Calculations on cubic FeIr7 (space group Fm-3m) (under 5 GPa pressure) with LDA (remark: not the ground state) yield a calculated band gap of 0.00 eV.
Calculations on triclinic ZnYGaSe2STe (space group P1) (with the lattice vectors of ZnInGaSe2STe) with HISS yield a calculated band gap of 2.98 eV.
With rev-vdW-DF2, we obtain for tetragonal MgCdSi2As4 (space group I-4) (-2.4% axial strain in the [110] direction) a calculated band gap of 1.19 eV.
Calculations on rhombohedral BeZnS2 (space group R3m) (-0.8% (0001) biaxial strain) with HSE06 yield a calculated band gap of 3.81 eV.
With HSE06, we obtain for MnPdPt2O6 (space group Cmmm) (remark: not the ground state; doubtful) a calculated band gap of 1.57 eV.
With r²SCAN+D4, we obtain for inverse perovskite La3InO (+1.5% axial strain in the [110] direction) a calculated band gap of 0.00 eV. When unstrained La3InO (perovskite, Pm-3m) is measured, the band gap is 0 eV (a metal, no gap).
Calculations on monoclinic NaIn2GaBr4 (space group P2/m) (with the lattice vectors of NaIn2GaI4) with evGW0@PBEsol yield a calculated band gap of 3.25 eV.
With M05, we obtain for rhombohedral Ga3AlN3P (space group R3m) (+2% biaxial (0001) strain at constant perpendicular cell length) a calculated band gap of 1.74 eV.
With MVS, we obtain for orthorhombic SnGeSi6 (space group Pmm2) (under 4 GPa pressure) a calculated band gap of 0.50 eV.
With HSE06, we obtain for trigonal AgSnGaF6 (space group P312) a calculated band gap of 4.19 eV.
With HSE06, we obtain for vacancy-ordered double perovskite cesium zirconium bromide a calculated band gap of 4.03 eV. Measurements on Cs2ZrBr6 (Fm-3m) find an optical gap of 3.76 eV (nanostructure, UV-visible absorption onset).
With DD-r²SCANH, we obtain for rhombohedral InAl3P4 (space group R3m) a calculated band gap of 2.13 eV.
Calculations on monoclinic CdZn2S3 (space group Cc) with evGW0@PBEsol yield a calculated band gap of 2.81 eV.
Calculations on MgMnO2 (space group P4/mmm) with HSE06 (remark: not the ground state) yield a calculated band gap of 1.63 eV.
With vdW-DF, we obtain for rhombohedral Pb3Zn2S3Te2 (space group R3m) (remark: doubtful: the cells may differ in a second way, such as a distortion that only some of them made, so their differences needn't come from the stated change) a calculated band gap of 0.46 eV.
With HISS, we obtain for tetragonal Cs2SeI4 (space group I4/mmm) a calculated band gap of 2.97 eV.
With N12-SX, we obtain for orthorhombic SiGe (space group Pmma) (under 1 GPa pressure) a calculated band gap of 1.04 eV. Experiment gives Si0.5Ge0.5 (alloy, amorphous) an optical gap of 1.43 eV (film, hydrogenated a-Si,Ge:H, about 50 at.% Ge, magnetron sputtered, Tauc plot).
Calculations on monoclinic AgCd2GaSe3S (space group Cm) with HSE06 yield a calculated band gap of 1.60 eV.
Calculations on monoclinic Be2ZnSe3 (space group Cc) (+3.6% biaxial (001) strain at constant perpendicular cell length) with DD-r²SCANH yield a calculated band gap of 4.03 eV.
With HSE06, we obtain for FrRuCl2F4 (space group P-1) (remark: not the ground state) a calculated band gap of 2.45 eV.
Calculations on B19 VPt with optB88-vdW yield a calculated band gap of 0.00 eV.
With optB88-vdW, we obtain for monoclinic Ta5W (space group C2/m) a calculated band gap of 0.00 eV.
With HISS, we obtain for cubic perovskite strontium ferrate(IV) (+1.5% axial strain in the [001] direction) a calculated band gap of 0.00 eV. As measured, SrFeO3 (Pm-3m) has a band gap of 0.0 eV (film, ellipsometry).
With HISS, we obtain for tetragonal BaSrCa2P2O (space group I4mm) (+1% axial strain in the [001] direction) a calculated band gap of 1.79 eV.